Calculated properties

Within PBEsol, rock-salt ZrC [Fm-3m] (at 12 gigapascals) is found to have a Hill-averaged Poisson ratio of 0.228, a longitudinal wave velocity of the polycrystalline aggregate of 8.716 km s⁻¹, an isotropic aggregate V$_S$ of 5.177 km s⁻¹ and a θ$_D$ from the mean sound velocity of 742.0 K. Measurements on ZrC (Fm-3m) at ambient pressure find a Poisson's ratio of 0.2 (single crystal, 298 K), a longitudinal speed of sound of 8.24 km/s (298 K) and a Debye temperature of 587 K (diffraction).

rock-salt LiI was studied in LDA, where its Hill-averaged Poisson ratio equals 0.229, its longitudinal wave velocity of the polycrystalline aggregate equals 3.276 km s⁻¹, its isotropic aggregate V$_S$ equals 1.942 km s⁻¹ and its θ$_D$ from the mean sound velocity equals 220.6 K. In the lab, it shows a Poisson's ratio of 0.264 (single crystal, 300 K), a longitudinal speed of sound of 2.844 km/s (NaCl structure, polycrystal, derived from elastic constants and density, VRH average), a transverse speed of sound of 1.608 km/s (isotropic speed) and a Debye temperature of 200.5 K (calorimetric, low-temperature heat capacity).

LaPb3 [Pm-3m] (at 2 GPa) was studied in PBEsol, where its Hill-averaged Poisson ratio equals 0.311, its longitudinal wave velocity of the polycrystalline aggregate equals 3.005 km s⁻¹, its isotropic aggregate V$_S$ equals 1.572 km s⁻¹ and its θ$_D$ from the mean sound velocity equals 172.2 K.

Within PBEsol, gahnite (Al$_2$ZnO$_4$) is found to have a Hill-averaged Poisson ratio of 0.283, a longitudinal wave velocity of the polycrystalline aggregate of 8.620 km s⁻¹, an isotropic aggregate V$_S$ of 4.741 km s⁻¹ and a θ$_D$ from the mean sound velocity of 743.3 K.

C15 LaPt2 [Fd-3m] was studied in PBEsol, where its Hill-averaged Poisson ratio equals 0.308, its longitudinal wave velocity of the polycrystalline aggregate equals 4.162 km s⁻¹, its isotropic aggregate V$_S$ equals 2.190 km s⁻¹ and its θ$_D$ from the mean sound velocity equals 271.6 K. When it is measured, the Debye temperature is 236 K.

Within PBEsol, gray tin (Sn) is found to have a Hill-averaged Poisson ratio of 0.279, an empirically estimated Vickers hardness of 3.279 GPa, a longitudinal wave velocity of the polycrystalline aggregate of 3.542 km s⁻¹, an isotropic aggregate V$_S$ of 1.962 km s⁻¹ and a θ$_D$ from the mean sound velocity of 199.0 K. Experiment gives it a Debye temperature of 210 K (gray). Experiment gives Sn (I41/amd) a longitudinal speed of sound of 3.32 km/s (293 K, isotropic solid) and a transverse speed of sound of 1.67 km/s (polycrystal, 295 K). Experiment gives Sn (beta (white tin), I41/amd) a Poisson's ratio of 0.33. Experiment gives Sn (phase not stated) a microindentation hardness of 7.1 kgf/mm² (projected-area hardness from both Knoop diagonals, 0.98 N load, high-purity metal, Knoop indenter).

Within PBE+D3(BJ), zinc-blende CdS [F-43m] is found to have a Hill-averaged Poisson ratio of 0.378, a longitudinal wave velocity of the polycrystalline aggregate of 4.112 km s⁻¹, an isotropic aggregate V$_S$ of 1.823 km s⁻¹ and a θ$_D$ from the mean sound velocity of 208.6 K. In experiments on CdS (P63mc), the Poisson's ratio is 0.364 (isotropic average of measured elastic constants), the transverse speed of sound is 1.8 km/s (300 K) and the Debye temperature is 219 K. In experiments on CdS (hexagonal, point group 6mm, P63mc), the longitudinal speed of sound is 4500 m/s, or 4.5 km/s (single crystal, extensional mode).

Within PBEsol, Ag [Fm-3m] is found to have a Hill-averaged Poisson ratio of 0.364, a longitudinal wave velocity of the polycrystalline aggregate of 3.914 km s⁻¹, an isotropic aggregate V$_S$ of 1.810 km s⁻¹ and a θ$_D$ from the mean sound velocity of 237.7 K. Experiment gives it a Poisson's ratio of 0.38 (bulk), a longitudinal speed of sound of 3640 m/s, a transverse speed of sound of 1.59 km/s (293 K, isotropic solid) and a Debye temperature of 226 K (fcc, calorimetric, low-temperature limit).

cubic NiSc [Pm-3m] was studied in PBEsol, where its Hill-averaged Poisson ratio equals 0.314, its longitudinal wave velocity of the polycrystalline aggregate equals 5.755 km s⁻¹, its isotropic aggregate V$_S$ equals 2.998 km s⁻¹ and its θ$_D$ from the mean sound velocity equals 402.8 K.

Within PBEsol, B1 RbCl (at 0.5 gigapascals) is found to have a Hill-averaged Poisson ratio of 0.301, a longitudinal wave velocity of the polycrystalline aggregate of 3.230 km s⁻¹, an isotropic aggregate V$_S$ of 1.724 km s⁻¹ and a θ$_D$ from the mean sound velocity of 176.9 K. Experimentally, RbCl (cubic, Fm-3m) at ambient pressure has a Poisson's ratio of 0.29 (293 K, polycrystal average from single-crystal data). Experimentally, RbCl (rock salt, Fm-3m) at ambient pressure has a longitudinal speed of sound of 3.07 km/s (298 K, Hill average from single-crystal stiffnesses, ultrasonic pulse) and a transverse speed of sound of 1.653 km/s (300 K, Hill average of single-crystal elastic constants, ultrasonic pulse). Experimentally, RbCl (rocksalt, Fm-3m) at ambient pressure has a Debye temperature of 169 K (from elastic constants, zero-temperature value from experimental elastic constants).

cubic Rb$_2$Se was studied in LDA, where its Hill-averaged Poisson ratio equals 0.327, its longitudinal wave velocity of the polycrystalline aggregate equals 2.822 km s⁻¹, its isotropic aggregate V$_S$ equals 1.432 km s⁻¹ and its θ$_D$ from the mean sound velocity equals 140.4 K.

Within PBEsol, GaSb (at 2 gigapascals) is found to have a Hill-averaged Poisson ratio of 0.275, a longitudinal wave velocity of the polycrystalline aggregate of 4.261 km s⁻¹, an isotropic aggregate V$_S$ of 2.373 km s⁻¹ and a θ$_D$ from the mean sound velocity of 260.6 K. Experimentally, GaSb (F-43m) at ambient pressure has a longitudinal speed of sound of 4.26 km/s (298 K), a transverse speed of sound of 2.52 km/s and a Debye temperature of 269 K. Experimentally, GaSb (zincblende, F-43m) at ambient pressure has a Poisson's ratio of 0.31.

cubic SrF$_2$ [Fm-3m] was studied in PBEsol, where its Hill-averaged Poisson ratio equals 0.297, its longitudinal wave velocity of the polycrystalline aggregate equals 5.241 km s⁻¹, its isotropic aggregate V$_S$ equals 2.814 km s⁻¹ and its θ$_D$ from the mean sound velocity equals 371.4 K. Measurements on SrF2 (Fm-3m) find a Poisson's ratio of 0.29 (cubic, polycrystal, 293 K), a longitudinal speed of sound of 5.208 km/s (300 K, Hill average of single-crystal elastic constants), a transverse speed of sound of 2.852 km/s (260 K, Hill average of single-crystal elastic constants) and a Debye temperature of 380 K.

Within LDA, Mo [Im-3m] is found to have a Hill-averaged Poisson ratio of 0.310, a longitudinal wave velocity of the polycrystalline aggregate of 6.606 km s⁻¹, an isotropic aggregate V$_S$ of 3.466 km s⁻¹ and a θ$_D$ from the mean sound velocity of 467.4 K. Experiment gives it a Poisson's ratio of 0.307, a longitudinal speed of sound of 6250 m/s (298 K), a transverse speed of sound of 3.4 km/s (293 K) and a Debye temperature of 375 K (calorimetric, heat capacity fit).

Within PBEsol, AlSb is found to have a Hill-averaged Poisson ratio of 0.273, a longitudinal wave velocity of the polycrystalline aggregate of 4.683 km s⁻¹, an isotropic aggregate V$_S$ of 2.615 km s⁻¹ and a θ$_D$ from the mean sound velocity of 281.0 K. In the lab, it shows a Poisson's ratio of 0.33 (zincblende), a longitudinal speed of sound of 4.85 km/s (298 K), a transverse speed of sound of 2.84 km/s and a Debye temperature of 295.4 K (zincblende, from elastic constants, referred to 0 K).

Within PBE, cubic CdTi$_3$C [Pm-3m] is found to have a Hill-averaged Poisson ratio of 0.222, a longitudinal wave velocity of the polycrystalline aggregate of 6.906 km s⁻¹, an isotropic aggregate V$_S$ of 4.130 km s⁻¹ and a θ$_D$ from the mean sound velocity of 548.9 K.

fluorite-type SrCl$_2$ [Fm-3m] was studied in PBEsol, where its Hill-averaged Poisson ratio equals 0.328, its longitudinal wave velocity of the polycrystalline aggregate equals 4.299 km s⁻¹, its isotropic aggregate V$_S$ equals 2.178 km s⁻¹ and its θ$_D$ from the mean sound velocity equals 240.9 K. Experimentally, SrCl2 (Fm-3m) has a Poisson's ratio of 0.327 (fluorite, 298 K, Hill average of single-crystal constants, Brillouin scattering elastic constants), a longitudinal speed of sound of 4.152 km/s (fluorite, 300 K, isotropic Hill average from single-crystal constants, pulse ultrasonic elastic constants), a transverse speed of sound of 2.173 km/s (fluorite, single crystal, 298 K, isotropic Hill average from single-crystal elastic constants, Brillouin scattering) and a Debye temperature of 236.7 K (fluorite, single crystal, 298 K, from elastic constants, isotropic Hill average from single-crystal elastic constants, Brillouin scattering).

Within PBEsol, GaAs is found to have a Hill-averaged Poisson ratio of 0.246, an empirically estimated Vickers hardness of 6.495 GPa, a longitudinal wave velocity of the polycrystalline aggregate of 4.912 km s⁻¹, an isotropic aggregate V$_S$ of 2.850 km s⁻¹ and a θ$_D$ from the mean sound velocity of 332.6 K. Measurements on GaAs (F-43m) find a Poisson's ratio of 0.244 (isotropic average of measured elastic constants), a microindentation hardness of 721 kgf/mm², a longitudinal speed of sound of 5.15 km/s (acoustic velocity for backward Brillouin scattering), a transverse speed of sound of 3.35 km/s (300 K) and a Debye temperature of 344 K (zincblende, 300 K).

Within PBEsol, zinc-blende ZnS is found to have a Hill-averaged Poisson ratio of 0.311, a longitudinal wave velocity of the polycrystalline aggregate of 5.462 km s⁻¹, an isotropic aggregate V$_S$ of 2.860 km s⁻¹ and a θ$_D$ from the mean sound velocity of 355.9 K. In experiments on ZnS (F-43m), the Poisson's ratio is 0.28 (Cleartran), the longitudinal speed of sound is 5.51 km/s (β), the transverse speed of sound is 2.56 km/s (sphalerite, mean value for mineral) and the Debye temperature is 339 K (zincblende, calorimetric, low-temperature limit).

Within PBEsol, zinc-blende BP [F-43m] (+1.5% biaxial strain in the (110) plane) is found to have a Hill-averaged Poisson ratio of 0.117, a longitudinal wave velocity of the polycrystalline aggregate of 11.13 km s⁻¹, an isotropic aggregate V$_S$ of 7.329 km s⁻¹ and a θ$_D$ from the mean sound velocity of 1048 K. Experiment gives unstrained BP (F-43m) a Poisson's ratio of 0.19 and a Debye temperature of 985 K.

Pt was studied in PBEsol, where its Hill-averaged Poisson ratio equals 0.394, its longitudinal wave velocity of the polycrystalline aggregate equals 4.187 km s⁻¹, its isotropic aggregate V$_S$ equals 1.750 km s⁻¹ and its θ$_D$ from the mean sound velocity equals 238.9 K. Experimentally, it has a Poisson's ratio of 0.38 (293 K), a longitudinal speed of sound of 3.96 km/s (298 K), a transverse speed of sound of 1730 m/s (293 K) and a Debye temperature of 240 K (compiled low-temperature limit).

rock-salt SrS [Fm-3m] (at 3 GPa) was studied in PBEsol, where its Hill-averaged Poisson ratio equals 0.258, its longitudinal wave velocity of the polycrystalline aggregate equals 5.459 km s⁻¹, its isotropic aggregate V$_S$ equals 3.118 km s⁻¹ and its θ$_D$ from the mean sound velocity equals 351.0 K.

NaCl-type HfC (at 12 gigapascals) was studied in PBEsol, where its Hill-averaged Poisson ratio equals 0.213, its longitudinal wave velocity of the polycrystalline aggregate equals 6.594 km s⁻¹, its isotropic aggregate V$_S$ equals 3.980 km s⁻¹ and its θ$_D$ from the mean sound velocity equals 577.1 K. When HfC (Fm-3m) at ambient pressure is measured, the Debye temperature is 549 K (calorimetric, per gram-atom basis, average or preferred value, low-temperature heat capacity). When HfC (cubic, Fm-3m) at ambient pressure is measured, the Poisson's ratio is 0.18.

rock-salt KH was studied in PBEsol, where its Hill-averaged Poisson ratio equals 0.199, its longitudinal wave velocity of the polycrystalline aggregate equals 4.427 km s⁻¹, its isotropic aggregate V$_S$ equals 2.713 km s⁻¹ and its θ$_D$ from the mean sound velocity equals 318.2 K.

Within PBEsol, Si is found to have a Hill-averaged Poisson ratio of 0.231, a longitudinal wave velocity of the polycrystalline aggregate of 8.700 km s⁻¹, an isotropic aggregate V$_S$ of 5.149 km s⁻¹ and a θ$_D$ from the mean sound velocity of 624.7 K. Experimentally, it has a Poisson's ratio of 0.27 (diamond, single crystal, 300 K), a longitudinal speed of sound of 8.47 km/s, a transverse speed of sound of 5.344 km/s (cubic, 0 K) and a Debye temperature of 636 K (diamond, calorimetric, low-temperature limit).

Within PBEsol, rock-salt RbH [Fm-3m] is found to have a Hill-averaged Poisson ratio of 0.205, a longitudinal wave velocity of the polycrystalline aggregate of 2.984 km s⁻¹, an isotropic aggregate V$_S$ of 1.817 km s⁻¹ and a θ$_D$ from the mean sound velocity of 201.7 K.

Within PBEsol, rock-salt CaS [Fm-3m] is found to have a Hill-averaged Poisson ratio of 0.223, a longitudinal wave velocity of the polycrystalline aggregate of 6.633 km s⁻¹, an isotropic aggregate V$_S$ of 3.961 km s⁻¹ and a θ$_D$ from the mean sound velocity of 462.9 K.

NiCu3 [Pm-3m] was studied in PBEsol, where its Hill-averaged Poisson ratio equals 0.352, its longitudinal wave velocity of the polycrystalline aggregate equals 5.358 km s⁻¹, its isotropic aggregate V$_S$ equals 2.560 km s⁻¹ and its θ$_D$ from the mean sound velocity equals 385.4 K.

monoclinic Mo$_3$Ti [P2/m] was studied in r2SCAN, where its Hill-averaged Poisson ratio equals 0.330, its longitudinal wave velocity of the polycrystalline aggregate equals 6.202 km s⁻¹, its isotropic aggregate V$_S$ equals 3.125 km s⁻¹ and its θ$_D$ from the mean sound velocity equals 417.4 K.

antifluorite Na$_2$Te was studied in PBEsol, where its Hill-averaged Poisson ratio equals 0.264, its longitudinal wave velocity of the polycrystalline aggregate equals 3.418 km s⁻¹, its isotropic aggregate V$_S$ equals 1.936 km s⁻¹ and its θ$_D$ from the mean sound velocity equals 202.4 K.

Within PBEsol, cubic Au$_2$S [Pn-3m] is found to have a Hill-averaged Poisson ratio of 0.479, a longitudinal wave velocity of the polycrystalline aggregate of 2.966 km s⁻¹, an isotropic aggregate V$_S$ of 0.599 km s⁻¹ and a θ$_D$ from the mean sound velocity of 70.73 K.

trigonal ordered Ga$_{0.5}$Al$_{0.5}$N [P3m1] ((11-20) plane strained biaxially by +2%) was studied in PBEsol, where its Hill-averaged Poisson ratio equals 0.236, its longitudinal wave velocity of the polycrystalline aggregate equals 8.361 km s⁻¹, its isotropic aggregate V$_S$ equals 4.914 km s⁻¹ and its θ$_D$ from the mean sound velocity equals 723.6 K.